Cu20Ge3Si3 [R3m], (01-12) surface
functional: DFT-r2SCAN
specific surface energy: 1.18 J m⁻²

Mo2Ti3ScC6 [R-3m, no. 166]
functional: DFT-r2SCAN
r2SCAN logarithmically averaged phonon energy ħω_log: 33.1 meV
defect-free London length λL with the r2SCAN functional: 105 nm
ξ_clean (r²SCAN): 5 nm
superconducting gap variation over the Fermi surface (r2SCAN): 42 %
λep⟨(ħω)²⟩ with the r²SCAN functional: 2401 meV²
depairing current density Jd of the defect-free crystal: 179 MA/cm²

ordered Ta0.5Nb0.5Re [Fm-3m, no. 225]
functional: r2SCAN, from the optical spectrum
ωp,intra: 5.02 eV

Sn9Cd7Ba6K2Ge30 [R3, no. 146], (11-23) surface
functional: r2SCAN+rVV10
remark: may be polar
specific surface energy: 0.80 J m⁻²

MgCu7Ge8O24 [P2/m, no. 10]
functional: DFT-PBEsol
elastic shear modulus: 24 GPa
elastic modulus: 60 GPa

Ca6GeO8 [Fm-3m, no. 225]
functional: DFT-r2SCAN
phonon thermal conductivity κph in the direction where it is highest, from the Boltzmann equation with r2SCAN at room temperature: 8.71 W/mK
lattice thermal conductivity enhancement on isotopic purification at room temperature (r2SCAN): 1.3 %

CuS2C2N2 [P-1, no. 2]
functional: r2SCAN+rVV10
calculated band-gap energy: 0.88 eV
observed: band gap = 1.3 eV (triclinic chain structure, powder, diffuse reflectance)

PdBr2 [Pnnm, no. 58], temperature: 600, bands: hse06, carriers: electrons, doping: 19
functional: r2SCAN's bands fitted to HSE06's (with spin-orbit coupling)
band gap used in the calculation (HSE06 with spin-orbit coupling): 2.00 eV

TaYN2 [P6_3/mmc, no. 194]
functional: DFT-HSE06
calculated band-gap energy: 0.00 eV

HfSiSe [P4/nmm, no. 129], spin-orbit: if heavy
functional: Ziman's formula (on r2SCAN's electron-phonon coupling, with PBEsol's spin-orbit correction)
d ln ρe-ph/dT at room temperature (r2SCAN, SOC-corrected where applicable): 0.395 % per K

Ti3SrO7 [P2_1/m, no. 11], (11-1) surface
functional: DFT-r2SCAN
specific surface energy: 0.98 J m⁻²

NaCuIn2Te4 [I-42m]
functional: HSE06 with spin-orbit coupling
energy gap Eg from HSE06 with spin-orbit interaction: 0.67 eV
E_inv (HSE06, negative for inverted bands): 0.74 eV

V4Sr4O11 [Pm, no. 6]
functional: r2SCAN+U
ΔHf: -2.87 eV atom⁻¹

Ba15SrBi8Al8O48 [F-43m], wavelength: 580, thickness: 500, diameter: 5, bias: 0, gap: HSE06, bands: semilocal, electron mobility: 260
functional: a device simulation on DFT inputs
remark: with an input set by hand
electron drift mobility in the photodiode: 260.0 cm² V⁻¹ s⁻¹

ordered Ba0.5Sr0.5ThV2O6 [Pm, no. 6]
functional: DFT-r2SCAN
bulk elastic modulus: 171 GPa

MgO [Fm-3m]
functional: r2SCAN+rVV10
net magnetic moment μ: 0.00 μ_B/atom

V3Ga2K3O12 [C2/c, no. 15]
functional: r2SCAN+U
bulk elastic modulus: 93 GPa

NbAs [I4_1md, no. 109]
functional: DFT-r2SCAN
average C_abs/V of a small sphere in water (λ = 400–700 nm): 10.7 μm² per μm³

Sn5S6 [C2/m, no. 12], (33-1) surface
functional: r2SCAN+rVV10
specific surface energy: 0.34 J m⁻²

NaSc2O3 [P-3m1], spin-orbit: if heavy
functional: linear response in r2SCAN
total EPC strength: 0.88

Ta4C3 [R3m, no. 160]
functional: the bands' velocities (r2SCAN, with PBEsol's spin-orbit correction)
ħω_p (r2SCAN, incl. any SOC correction): 1.84 eV

Bi2Ir3S2 [R-3m, no. 166], (0001) surface
functional: DFT-r2SCAN
electron work function: 4.20 eV

Tl2SiTe3 [P2_1/c, no. 14], temperature: 300
functional: r2SCAN+rVV10
phonon thermal conductivity along the c axis at room temperature from r2SCAN Boltzmann transport calculations: 0.29 W/mK

half-Heusler PbPdZr [F-43m, no. 216]
functional: DFT-r2SCAN
bulk elastic modulus: 119 GPa